CuAlTi$_2$O$_6$ (space group R3) ((0001)-plane biaxial strain: +2.4%, cell clamped out of plane) was studied in r2SCAN (remark: without LO-TO splitting), where its maximum zone-center phonon frequency (no LO-TO splitting) equals 683 cm-1.
Within PBE+D3, zincblende GaP (space group F-43m) (uniaxial strain ε = +2% along [110]) (remark: without LO-TO splitting) is found to have a maximum zone-center phonon frequency (no LO-TO splitting) of 350 cm-1. Measurements on unstrained GaP (F-43m) find a highest zone-centre phonon of 366 cm⁻¹ (300 K, infrared reflectivity).
Within EAM (force field), MoSi2-type Au$_2$Al (space group I4/mmm) (12 GPa) (remark: without LO-TO splitting) is found to have a maximum zone-center phonon frequency (no LO-TO splitting) of 258 cm-1.
WN2 (space group P-6m2) (+1% uniaxial strain along [1-100]) was studied in r2SCAN (remark: without LO-TO splitting), where its maximum zone-center phonon frequency (no LO-TO splitting) equals 1079 cm-1.